DFT results

## ZrRhPdAl (I-4m2)
MS1 results
density of states N(E) averaged over approximately EF ± 0.2 eV: 0.302 states/eV per atom
mean Fermi speed: 3.152 10⁵ m/s

## CsCl-type KH (Pm-3m), +2.4% biaxial strain in the (001) plane
optPBE-vdW results
lowest zone-center optical phonon frequency (negative if imaginary): 353.1 cm^-1

## CsTlO2 (R-3m)
MACE-MPA-0+D3(BJ) (machine-learned potential) results
cell volume per atom: 18.5 Å^3/atom

## Zn2PdNi (P4/mmm)
PET-OMat-S (machine-learned potential) results
Hill shear modulus: 55.22 GPa
Hill-averaged Young's modulus: 146.7 GPa
elastic tensor component C11: 204.9 GPa
elastic tensor component C12: 93.99 GPa
elastic tensor component C13: 127.9 GPa
elastic tensor component C33: 170.8 GPa

## MgHgS2 (P3m1)
DFT-PBEsol results
remark: doubtful
⟨ε∞⟩: 6.981
mean long-wavelength refractive index: 2.642

## TlSbTeO6 (P312)
hybrid DFT (HSE06) results
cell volume per atom: 17.0 Å^3/atom

## Y3TiRu4 (P4/mmm)
DFT-PBEsol results
resistivity ρ at 300 K: 9.8 μΩ cm

## Cu2Sb-type MnAlGe (P4/nmm), under 20 GPa pressure
DFT-PBEsol results
remark: without LO-TO splitting
highest phonon wavenumber at q = 0 (without LO–TO splitting): 403 cm^-1

## CoMg (Pm-3m)
DFT (r2SCAN) results
remark: doubtful
cell volume per atom: 14.1 Å^3/atom
expt.: CoMg (Fd-3m): volume 15.57 Å³/atom (diffraction)

## CdZn3Si2O8 (R-3m)
DFT (r2SCAN) results
harmonic average of the effective mass of holes over crystal directions: 1.124 m_e

## ordered Hf0.5Ti1.5N (Imma)
MACE-MPA-0 (machine-learned potential) results
remark: without LO-TO splitting
highest phonon wavenumber at q = 0 (without LO–TO splitting): 600 cm^-1

## Lu2PtAl3 (R-3m)
DFT (LDA) results
formation energy from the elements: -0.80 eV/atom